Within PET-OMat-S+D3(BJ) (machine-learned potential), CS₁₄ (R3̄m) (P = 1.5 GPa) is found to have an atomic volume of 22.6 Å3/atom. In experiments on CS14 (R-3m) at ambient pressure, the volume is 25.30 Å³/atom (diffraction).
Ti₃Au₃Zn₃Al₂Ga (P1̄) (P1̄ ordering, 67% unlike pairs) was studied in r2SCAN meta-GGA, where its atomic volume equals 15.6 Å3/atom.
BaLaNiBiO₆ (Cm) was studied in CHGNet 0.3.0 (machine-learned potential), where its atomic volume equals 14.5 Å3/atom.
the strontium lead selenide SrPb₅Se₆ (C2/m) was studied in PET-OMat-S (machine-learned potential), where its minimum optical phonon frequency ω_min at the Γ point (imaginary modes negative) equals 38.92 cm⁻¹.
the rubidium beryllium arsenide RbBe₄As₃ (P4/mmm) was studied in HSE06 hybrid DFT, where its atomic volume equals 17.9 Å3/atom.
Within CHGNet 0.3.0 (machine-learned potential), BaFeCoP₂O₈ (R3) (remark: without LO-TO splitting) is found to have a maximum zone-center phonon frequency (no LO-TO splitting) of 1031 cm⁻¹.
Within DFT (PBEsol), the ruthenium germanide RuGe (Pnma) is found to have a theoretical band gap E_g of 0.00 eV. As measured, RuGe (B20 cubic, P213) has a band gap of 0.15 eV (ceramic, electrical resistivity).
Within vdW-DF2, chalcopyrite cadmium tin diphosphide (+2% equibiaxial strain in (100), other strain components zero) is found to have a theoretical minimum direct band gap of 0.235 eV. Experiment gives unstrained CdSnP2 (chalcopyrite, I-42d) a band gap of 1.17 eV.
Within r2SCAN+D3(BJ), C6Cl4O2 (P21/c) (+4.5% biaxial strain in the (001) plane, other dimensions held) is found to have an E_strained − E_unstrained of 3.873 meV atom⁻¹ and a mean biaxial stress (tension positive) of 0.663 GPa.
the tantalum aluminum germanide Ta₄AlGe (I422) was studied in DFT-LDA, where its atomic volume equals 16.2 Å3/atom.
Within HSE06 hybrid DFT, silver sesquioxide (Fdd2) (-1% biaxial strain parallel to (100)) is found to have a theoretical band gap E_g of 1.72 eV.
Within r2SCAN meta-GGA, CaMg₂Ag₄ intermetallic (I4/mmm) is found to have a R(589 nm) of 81.36 %, an index of refraction at 589 nm of 0.957, a k at 589 nm of 4.087, an index of refraction at 193 nm of 0.805 and a k at 193 nm of 1.352.
Co₂PtNi intermetallic (P4/mmm) (-0.8% biaxial strain parallel to (001)) was studied in DFT (PBEsol), where its lattice constant a equals 3.550 angstrom, its cell parameter along the c axis equals 3.683 angstrom, its crystallographic density D_x equals 13.30 g/cm3, its mean nearest-neighbour (NN) spacing equals 2.510 angstrom, its minimum first-shell distance around Pt equals 2.510 angstrom and its maximum first-shell bond length around platinum equals 2.558 angstrom.
Within HSE06 hybrid DFT, the potassium indium sulfide KInS₂ (Pna2₁) (+2% biaxial strain parallel to (100)) is found to have a theoretical band gap E_g of 3.01 eV.
Within DFT-LDA, the tungsten ruthenium iridium oxide WRuIr₂O₈ (Cmm2) is found to have a DOS within ~0.4 eV of E_F of 0.501 states/eV per atom.
Cd2HfZrN4 (Imma) (Imma order with 62% unlike pairs) was studied in r2SCAN meta-GGA, where its DOS within ~0.4 eV of E_F equals 0.090 states/eV per atom and its configurational energy (P2/m ordering taken as zero) equals 112.5 meV atom⁻¹.
Within DFT (PBEsol), the tantalum vanadium oxide TaVO₄ (Pmc2₁) is found to have a DOS within ~0.4 eV of E_F of 0.475 states/eV per atom, a spin polarisation in the vicinity of the Fermi level of 94.75 %, an isotropic shear modulus μ (Hill approximation) of 40.80 GPa, a polycrystalline Young's modulus (Hill) of 106.1 GPa, a maximum spin magnetic moment on a single atom of 1.506 Bohr magnetons and a Poisson's ratio ν_H in the Hill approximation of 0.300.
YCoAl₂ intermetallic (Cmcm) was studied in r2SCAN meta-GGA, where its B_0 equals 95 GPa.
C5FeTe5 (C2/c) was studied in r2SCAN+rVV10, where its formation enthalpy equals 1.40 eV per atom.
C₄H₆N₄O₃S₂ (P1̄) was studied in r2SCAN+D3(BJ), where its atomic volume equals 10.5 Å3/atom. In the lab, it shows a volume of 10.81 Å³/atom (100 K, diffraction).
the ruthenium hafnium germanide Ru₆HfGe₄ (P6̄m2) was studied in HSE06 hybrid DFT, where its DOS within ~0.4 eV of E_F equals 0.494 states/eV per atom.
Ca2Pd3As (R-3m) was studied in PET-OMat-S (machine-learned potential), where its minimum optical phonon frequency ω_min at the Γ point (imaginary modes negative) equals 70.78 cm⁻¹.
VPt2Se3Te3 (P3m1) was studied in r2SCAN+D3(BJ), where its formation enthalpy equals -0.49 eV per atom.
Within DFT (PBEsol), Na2MnSiSe4 (P-4) (+1% biaxial strain in the (100) plane, other dimensions held) is found to have a mean nearest-neighbour (NN) spacing of 2.486 angstrom, a minimum first-shell distance around Se of 2.292 angstrom and a maximum first-shell bond length around selenium of 2.484 angstrom.
CsGeSbCl₆ (P312) was studied in evGW0@PBEsol, where its theoretical band gap E_g equals 4.98 eV.
Nb₂Fe₇ intermetallic (Fmmm) was studied in DFT (PBEsol), where its atomic volume equals 12.1 Å3/atom.
the cadmium gold fluoride CdAuF₅ (P1̄) (-2.25% equibiaxial strain in (001), other strain components zero) was studied in HSE06 hybrid DFT, where its conduction-band effective mass equals 2.30 m_0.
Within DFT (PBEsol), the sodium manganese tin selenide Na₂MnSnSe₄ (I4̄) (uniaxially strained by +2.4% along [001]) is found to have a lattice constant a of 6.781 angstrom, a cell parameter along the c axis of 9.874 angstrom, a crystallographic density D_x of 3.917 g/cm3, a mean nearest-neighbour (NN) spacing of 2.588 angstrom, a minimum first-shell distance around Se of 2.465 angstrom and a maximum first-shell bond length around selenium of 2.974 angstrom.
AgCuHgGeS4 (I-4) was studied in DFT (PBEsol), where its formation enthalpy equals -0.28 eV per atom.
MgNbFeAl intermetallic (F4̄3m) (fixed MgNbRuAl cell) was studied in DFT-LDA, where its maximum spin magnetic moment on a single atom equals 0.000 Bohr magnetons.
Within HSE12s, quaternary Heusler CrFeCoGe (+0.8% biaxial strain parallel to (001)) is found to have a DOS within ~0.2 eV of E_F of 0.430 states/eV per atom, a spin polarisation in the vicinity of the Fermi level of -31.92 % and a maximum spin magnetic moment on a single atom of 2.876 Bohr magnetons.
Ti3TaCoAl5 (P4mm) was studied in EAM (force field) (remark: doubtful: it relaxed to a cell whose proportions differ from the given one's by over 8%), where its minimum optical phonon frequency ω_min at the Γ point (imaginary modes negative) equals 32.50 cm⁻¹.